According to PET-OMat-S (machine-learned potential), In2Ga3TlSb6 (space group Pmm2) has an incompressibility of 38 GPa. According to PBE+D3(BJ), trigonal zirconium titanate (ZrTiO4) (space group P-3m1, no. 164) has an incompressibility of 71 GPa. Experiment gives ZrTiO4 (columbite-type (alpha-PbO2), disordered cations, Pbcn) a bulk modulus of 144 GPa (ceramic, 300 K, high-pressure x-ray diffraction). At the SevenNet-0+D3(BJ) (machine-learned potential) level, monoclinic scandium aluminate (ScAlO3) (space group C2/m, no. 12) shows an incompressibility of 150 GPa. In experiments on ScAlO3 (orthorhombic perovskite, Pnma), the bulk modulus is 232 GPa (298 K). According to PET-OMat-S (machine-learned potential), rhombohedral BAlAsSb (space group R3m, no. 160) has an incompressibility of 76 GPa. According to DFT (PBEsol), monoclinic SnTi2O6 (space group C2, no. 5) has an incompressibility of 6 GPa. At the SevenNet-l3i5 (machine-learned potential) level, 3C-SiC (space group F-43m) shows an incompressibility of 196 GPa. Measurements on it find a bulk modulus of 218 GPa (3C, XRD). At the DFT (PBE) level, monoclinic LaScSi2O7 (space group C2, no. 5) shows an incompressibility of 132 GPa. At the DFT (PBE) level, fcc elemental silver shows an incompressibility of 91 GPa. In the lab, it shows a bulk modulus of 105 GPa. According to SevenNet-l3i5 (machine-learned potential), tetragonal BaCuRuAs2 (space group I-4m2, no. 119) has an incompressibility of 64 GPa. At the rev-vdW-DF2 level, Ca3SeTe2 (space group P-6m2) shows an incompressibility of 43 GPa. At the GFN1-xTB (tight binding) level, WMo2ReSe8 (space group Pmm2) (remark: doubtful: it relaxed to a cell whose proportions differ from the given one's by over 8%) shows an incompressibility of 44 GPa. According to DFT (PBEsol), antifluorite Mg2Ge (space group Fm-3m) has an incompressibility of 53 GPa. In the lab, Mg2Ge (Fm-3m) shows a bulk modulus of 54.6 GPa (single crystal, from measured single-crystal elastic constants). According to PET-MAD-S 1.6 (machine-learned potential), orthorhombic In4PSb3 (space group Pmm2, no. 25) has an incompressibility of 47 GPa. According to EAM (force field), L12 TiNi3 has an incompressibility of 141 GPa. At the Stillinger-Weber (force field) level, Hg2Zn2S3Se (space group P3m1) shows an incompressibility of 76 GPa. At the PET-OMAD-S (machine-learned potential) level, trigonal TiMoN2 (space group P-3m1, no. 164) shows an incompressibility of 305 GPa. According to PET-OMat-S (machine-learned potential), tetragonal Nb2MnFe (space group P4/mmm, no. 123) has an incompressibility of 187 GPa. At the SevenNet-l3i5 (machine-learned potential) level, InScSe3 (space group R-3c) shows an incompressibility of 46 GPa. According to DFT (PBEsol), tetragonal GeSi7 (space group P-4m2, no. 115) has an incompressibility of 91 GPa. According to r2SCAN meta-GGA, B2 LaMg (space group Pm-3m) has an incompressibility of 35 GPa. According to GFN1-xTB (tight binding), cubic Ga4As3P (space group P-43m, no. 215) has an incompressibility of 61 GPa. According to PET-OMat-S (machine-learned potential), body-centered cubic rubidium has an incompressibility of 4 GPa. Experimentally, it has a bulk modulus of 2.5 GPa (bcc). At the GFN1-xTB (tight binding) level, trigonal GaB3N2P2 (space group P3m1, no. 156) shows an incompressibility of 169 GPa. At the DFT (PBEsol) level, ScTaFe2 (space group Fm-3m) shows an incompressibility of 198 GPa. According to DFT-LDA, rhombohedral Hg5S3Se2 (space group R3m, no. 160) has an incompressibility of 61 GPa. According to MACE-MPA-0+D3(BJ) (machine-learned potential), tetragonal Cu2GaBS4 (space group I-4, no. 82) has an incompressibility of 99 GPa. According to SevenNet-l3i5 (machine-learned potential), orthorhombic CrFeNi2 (space group Pmmm, no. 47) has an incompressibility of 221 GPa. According to PET-OMat-S (machine-learned potential), monoclinic Si4GeSn3 (space group Cm, no. 8) has an incompressibility of 56 GPa. At the DFT (PBEsol) level, L10 NiFe (space group P4/mmm) shows an incompressibility of 204 GPa. According to r²SCAN+rVV10, L12 NbRu3 (space group Pm-3m, no. 221) has an incompressibility of 296 GPa. At the PET-OMAD-S (machine-learned potential) level, hexagonal gallium(III) phosphide (GaP) (space group P63mc, no. 186) (on the lattice of InP) shows an incompressibility of 23 GPa. Experimentally, unstrained GaP (F-43m) has a bulk modulus of 89.3 GPa. According to DFT-LDA, cubic copper (Cu) (space group Fm-3m, no. 225) has an incompressibility of 200 GPa. In experiments on it, the bulk modulus is 131 GPa (approximate).